First-principles data

[MACE-MPA-0 (machine-learned potential)] Al1 Ga2 Lu1 O6 (R3, rhombohedral): elastic constant C44 = 74.10 GPa, Poisson's ratio (Hill average) = 0.305, longitudinal speed of sound in a polycrystal = 6.380 km/s, transverse speed of sound in a polycrystal = 3.381 km/s, elastic Debye temperature = 515.1 K
[r2SCAN+D3(BJ)] C (Fd-3m), -1.5% uniaxial strain along [110]: volume = 5.5 Å³ per atom; vs expt.: unstrained C (Fd-3m): volume = 5.67 Å³/atom (313 K, diffraction)